First-principles data

| Compound | Space group | Method | Result | measured |
|---|---|---|---|---|
| BaAgF5 | C2/c | HSE06 | computed least direct gap 2.08 eV; computed band gap with spin-orbit coupling 2.09 eV | - |
| Fe2Mo2O7(SeO3)2·H2O | C2/c | r²SCAN+U | volume 12.4 Å³/atom | volume 12.29 Å³/atom (293 K, diffraction) |